DFT results

M-type LuTaO4 (C2/c), P substituting for O (3-fold site), 1 in 16
functional: r2SCAN-L
remark: doubtful
calculated widest gap near the Fermi level: 1.406 eV

GaAl3P2As2 (P-4m2), neutral Al_As, cell size N_atoms = 32
functional: hybrid DFT (HSE06)
calculated widest gap near the Fermi level: 0.587 eV
calculated gap between filled and empty levels: 0.000 eV
largest spin moment on one atom: 0.000 μB

Lu2Si2O7 (C2/m), In substituting for Si, 1 in 8
functional: hybrid DFT (HSE06)
calculated widest gap near the Fermi level: 4.148 eV
calculated gap between filled and empty levels: 1.773 eV
net spin moment of the cell: 1 μB
largest spin moment on one atom: 0.788 μB
experimental value: undoped Lu2Si2O7 (C2/m): optical gap 7.15 eV (10 K, exciton peak in synchrotron VUV luminescence excitation)

Ba3SrTa2O9 (barium strontium tantalum oxide) (P63/m), neutral Sr_Ba (12-fold site), cell size N_atoms = 30
functional: DFT-PBEsol
calculated widest gap near the Fermi level: 4.059 eV
calculated gap between filled and empty levels: 4.059 eV

CuNbO3 (copper niobium oxide) (P-1)
functional: evGW@r2SCAN
calculated widest gap near the Fermi level: 2.386 eV
calculated gap between filled and empty levels: 2.386 eV
experimental value: CuNbO3 (C2/m): band gap 1.89 eV (powder, diffuse reflectance)

gahnite (zinc aluminate), Se_Zn, 12.5% Se doping
functional: r2SCAN+D3(BJ)
calculated widest gap near the Fermi level: 2.729 eV
calculated gap between filled and empty levels: 2.729 eV

Be2Cd5GaSe8 (beryllium cadmium gallium selenide) (I222), distant pair
functional: hybrid DFT (HSE06)
calculated widest gap near the Fermi level: 1.243 eV
calculated gap between filled and empty levels: 0.608 eV

RuAl2 intermetallic (I4/mmm), Na_Ru, 1 out of 9
functional: hybrid DFT (HSE06)
calculated widest gap near the Fermi level: 0.334 eV
calculated gap between filled and empty levels: 0.000 eV
experimental value: undoped RuAl2 (Fddd): band gap 0.3 eV (polycrystal, 95% dense, Arrhenius fit of resistivity above 500 K)